Calculated properties

Formula, Symmetry, Case, Theory, Remark, Volume [Å3/atom], measured
TiZrHfN, "Cm, No. 8", 2 + 2 superlattice, DFT-r2SCAN, -, 16.4, -
Ni2FeTa, "P4/mmm, No. 123", -, PET-OMat-S (machine-learned potential), -, 12.3, -
Cu2PtAg, "P2/m, No. 10", 1 + 1 superlattice, WC, -, 13.9, -
Al2PdMn, "P4/mmm, No. 123", -, MACE-MPA-0 (machine-learned potential), doubtful: it relaxed to a cell whose proportions differ from the given one's by over 8%, 13.5, -
SnZrS2TeSe, "Cc, No. 9", 1 + 1 superlattice, SevenNet-l3i5 (machine-learned potential), -, 27.5, -
In3AgSbAsSe2, "Pm, No. 6", 2 + 2 superlattice, PET-OMAD-S (machine-learned potential), -, 29.3, -
Eu2Ca2As2O, "I4/mmm, No. 139", 1 + 1 superlattice, SevenNet-0 (machine-learned potential), -, 24.0, -
AuCd-type PtNb, -, -, PET-OMat-S (machine-learned potential), -, 16.6, -
PbSnIn4Zn2Sr2, "P4mm, No. 99", 2 + 2 superlattice, DFT-PBEsol, -, 26.4, -
cobalt monosilicide, "Pnma, No. 62", -, SOGGA, -, 11.1, -
SnPbO2, Pma2, 1 + 1 superlattice, rev-vdW-DF2, -, 18.8, -
Hf6FeSe2, P-62m, -, HSE12, -, 18.6, -
RhNiTa2, "Pmm2, No. 25", 1 + 1 superlattice, DFT-PBEsol, -, 14.8, -
ZnMnSr2O2SeS, "P3m1, No. 156", 2 + 2 superlattice, DFT-r2SCAN, -, 20.5, -
SnGeSTe, R3m, -, MACE-MPA-0 (machine-learned potential), -, 27.4, -
VGeO2, R-3m, -, DFT-PBEsol, doubtful, 11.1, -
BiRu, "Pnma, No. 62", -, DFT-r2SCAN, -, 20.6, -
PdTiSi, "Pnma, No. 62", -, DFT-r2SCAN, -, 14.7, -
Cu4AuAg, "C2/m, No. 12", 2 + 2 superlattice, DFT-PBEsol, -, 13.4, -
ε1-tricopper germanide, "Pmmn, No. 59", -, PET-MAD-S 1.6 (machine-learned potential), -, 12.3, -
Y2SrSe2S2, "P2, No. 3", 2 + 2 superlattice, PET-MAD-S 1.6+D3(BJ) (machine-learned potential), -, 28.2, -
InAuPd3, "C2/c, No. 15", -, MACE-MPA-0 (machine-learned potential), -, 16.8, -
tetragonal molybdenum monoboride, -, -, MACE-MPA-0 (machine-learned potential), -, 10.4, volume 10.23 Å³/atom (diffraction)
MnCo2Ge, Fm-3m, -, DFT-PBEsol, -, 11.3, -
AgBaSb, "P63/mmc, No. 194", -, PET-MAD-S 1.6 (machine-learned potential), -, 31.7, volume 30.99 Å³/atom (diffraction)
ZrCuNaS3, "Cmcm, No. 63", -, PET-OMAD-S (machine-learned potential), -, 18.9, -
ScCd2N, "R-3m, No. 166", -, DFT-r2SCAN, -, 18.5, -
Zr2CN, "Pmmm, No. 47", 3 + 3 superlattice, DFT-r2SCAN, -, 12.6, -
PdPtZr6, "Pm-3, No. 200", -, DFT-PBEsol, -, 19.6, -
PtCsFrH2, "P4/nmm, No. 129", 4 + 4 superlattice, PET-MAD-S 1.6+D3(BJ) (machine-learned potential), -, 26.5, -
CuGeAsTe, "R3m, No. 160", -, DFT-r2SCAN, -, 24.5, -
Ag4Mg6SrBa, "Pmma, No. 51", 2 + 2 superlattice, PET-OMat-S (machine-learned potential), -, 25.4, -